formula & space group & case & functional & remark & result & measured \\
\hline
ordered Sn0.5Ge0.5Sb2Te4 & Cm & -0.5% biaxial strain parallel to (100) & PET-OMAD-S+D3(BJ) (machine-learned potential) & - & V/N 28.8 Å³ per atom & - \\
θ-Al2O3 & C2/m & +0.8% biaxial strain in the (001) plane & LDA & - & conduction-band effective mass 0.38 m_0 & - \\
Ge3Si & P-4m2 & - & PBEsol & - & min. optical phonon freq. at Γ (imag. as negative) 80.50 cm^-1 & - \\
CHf4N3 & R-3m & - & PBE & - & formation energy -1.71 eV atom⁻¹ & - \\
BiGeInS4 & R3m & - & MACE-MPA-0 (machine-learned potential) & doubtful: it includes the strain energy of another functional's geometry & formation energy -0.34 eV atom⁻¹ & - \\
spinel cadmium thiochromite & - & - & HSE06 & - & net spin moment 0.86 Bohr magnetons per atom & net moment = 0.857 μB/atom (at 2 K, by SQUID magnetometry, on a single crystal) \\
Al2GaInN12Sc8 & P-1 & under biaxial strain of -4.5% in the (001) plane, other dimensions fixed & PBE & doubtful & relative permittivity ε_r (electronic contribution, averaged over directions) 9.567; n_avg (long-wavelength limit, mean over directions) 3.093 & - \\
lead titanium tin oxide Pb2TiSnO6 & Pmm2 & -1.5% biaxial strain parallel to (001) & LDA & - & V/N 12.8 Å³ per atom & - \\
Co3Se4 & C2/m & - & HSE06 & - & net spin moment 0.17 Bohr magnetons per atom & - \\
scandium gallium aluminum nitride ScGaAlN3 & Imm2 & - & PET-MAD-S 1.6 (machine-learned potential) & without LO-TO splitting & ω_max(Γ) 668 cm^-1 & - \\
Bi2OTe2 & - & two-dimensional crystal & WC & - & calculated bandgap energy 0.97 eV & - \\
ordered In0.5Al1.5O3 & Cm & - & PBEsol & - & formation energy -2.63 eV atom⁻¹ & - \\